compound, symmetry, case, method, remark, result, lab value
monoclinic MoTa2VO8, Cm, ε_biax = -0.5% in the (001) plane, PET-OMat-S (machine-learned potential), -, cell volume per atom 13.8 Å3/atom, -
tetragonal SrSnTi2O6, P4mm, -, r²SCAN, doubtful, effective mass of electrons 0.79 m_e, -
rhombohedral AlBN2, R3m, -, DFT-LDA, -, lowest zone-centre optic mode frequency (negative when imaginary) 312.0 cm⁻¹, -
monoclinic HfZrSe4, C2/m, uniaxial [100] strain of -3%, HSE, "doubtful: the step to a band edge, which was taken from another method's bands, may not hold here", calculated Eg 0.59 eV, -
Cu3In2AlO6, C2/m, -, AM05, doubtful, harmonic mean of the directional hole effective masses 3.734 m_e, -
orthorhombic Mg3ZnO4, Cmmm, ε_biax = +1.2% in the (001) plane, rigid-ion Morse (force field), -, strain energy Es 2.887 meV/atom; mean in-plane stress (negative in compression) 4.030 GPa, -
wurtzite MgTe, P63mc, "-3.6% biaxial strain in the (0001) plane, other dimensions held", GGA-PBE, -, strain energy Es 23.73 meV/atom; mean in-plane stress (negative in compression) -3.275 GPa, -
trigonal YLuAl2O6, P-3m1, ε_biax = -1% in the (10-10) plane, GGA-PBEsol, -, cell volume per atom 11.4 Å3/atom, -
monoclinic Mg2CdGe3O6, Cm, -, GGA-PBEsol, -, ΔEf -1.63 eV per atom, -
24R-SiC, R3m, -1% biaxial strain in the (0001) plane, GGA-PBEsol, -, lattice strain perpendicular to the (0001) planes 0.216 %, -
monoclinic Hf2Zr3Se10, C2/m, -, GGA-PBE, -, calculated Eg 0.00 eV, -
LuAuGe, P63mc, -, optB88-vdW, doubtful, D(E) averaged from about 0.2 eV below to about 0.2 eV above EF 0.151 states/eV per atom, -
lonsdaleite Si, -, -, PW91, -, arithmetic mean of the Voigt and Reuss shear moduli 62.16 GPa; Young's modulus E in the Hill approximation 151.3 GPa; elastic constant C11 182.3 GPa; elastic constant C12 48.81 GPa; elastic constant C13 32.98 GPa, "Si (Fd-3m): shear modulus 63.7 GPa (300 K, sqrt(C44(C11-C12)/2) from single-crystal constants), Young's modulus 179 GPa"
hexagonal Mn2Te3O9, P6_3/m, -, r²SCAN, -, highest spin moment of any atom 3.850 Bohr magnetons, -
hexagonal SmKO2, P6_3/mmc, -, GGA-PBEsol, -, net magnetic moment μ 1.24 Bohr magnetons per atom, -
Mg3P2, P-3m1, -, SevenNet-0 (machine-learned potential), -, elastic constant C44 29.48 GPa; Poisson's ratio (Voigt–Reuss–Hill average) 0.314; longitudinal sound velocity vl (polycrystalline) 6.807 km s⁻¹; transverse wave speed cT in a polycrystalline solid 3.545 km s⁻¹; Debye temperature from elastic constants 437.7 K, -
trigonal InGaAl2N4, P3m1, ε_biax = -1% in the (0001) plane, GGA-PBE, -, lattice strain perpendicular to the (0001) planes 0.498 %, -
rhombohedral Sr2NCl, R-3m, ε_biax = -3% in the (0001) plane, GGA-PBE, -, calculated Eg 1.90 eV, -
Ge4SSe2Te, Pm, +1.5% biaxial strain in the (001) plane, rVV10, -, lowest zone-centre optic mode frequency (negative when imaginary) 23.35 cm⁻¹, -
monoclinic La4Y2O9, C2/m, "under biaxial strain of +1.6% in the (001) plane, other dimensions fixed", GGA-PBE, -, calculated minimum direct band gap 3.989 eV, -
tetragonal YGaN2, I4_1/amd, -, LAK, -, harmonic mean of the directional hole effective masses 0.594 m_e, -
bcc La, -, -, GGA-PBE, -, cell volume per atom 37.9 Å3/atom, La (Fm-3m): volume 37.13 Å³/atom (diffraction)
monoclinic Y2GeSiO7, C2/m, uniaxial [100] strain of -2%, GGA-PBEsol, -, strain energy Es 1.845 meV/atom; tension-positive uniaxial stress -2.091 GPa, -
GeBi2Se4, -, sheet, SCAN, doubtful, ionisation energy 5.93 eV, -
CsCl-type CsAu, -, -, GGA-PBE, -, harmonic mean of the directional hole effective masses 0.225 m_e, -
W2CrMoO12, Imm2, at 16 GPa, GGA-PBEsol, -, distance from molybdenum to the furthest atom in its first coordination sphere 1.861 Å; change in cell volume -9.014 %, -
B20 CoGe, P213, -, GGA-PBE, -, D(E) averaged from about 0.2 eV below to about 0.2 eV above EF 0.376 states/eV per atom; highest spin moment of any atom 0.000 Bohr magnetons, -
monoclinic YInAl2N4, C2/m, -, DFT-LDA, -, ΔEf -1.38 eV per atom, -
Heusler LaCu2In, -, uniaxial [111] strain of -3%, GGA-PBEsol, -, cell length a 6.758 Å; ρ 8.205 g/cm³; ⟨dNN⟩ 2.814 Å; shortest In nearest-neighbour distance 2.782 Å; distance from indium to the furthest atom in its first coordination sphere 2.974 Å; average Poisson strain 1.099 %, unstrained LaCu2In (Fm-3m): a = 6.845 Å (diffraction)
tetragonal AgCu11Al4, P-4m2, -, EAM (force field), doubtful: it relaxed to a cell whose proportions differ from the given one's by over 8%, arithmetic mean of the Voigt and Reuss shear moduli 24.93 GPa; Young's modulus E in the Hill approximation 69.18 GPa; elastic constant C11 125.1 GPa; elastic constant C12 81.56 GPa; elastic constant C13 98.66 GPa; elastic constant C33 115.0 GPa, -
wurtzite GaP, P63mc, +2.4% uniaxial strain along [11-20], GFN1-xTB (tight binding), -, strain energy Es 4.028 meV/atom; tension-positive uniaxial stress 2.355 GPa, -
monoclinic Cd3Al2SiO8, Cm, -, DFT-LDA, -, ρ 5.926 g/cm³; ⟨dNN⟩ 1.894 Å; cell length a 17.73 Å; cell length b 3.065 Å; c-axis lattice parameter 5.708 Å; lattice angle β of the conventional cell 98.45 deg, -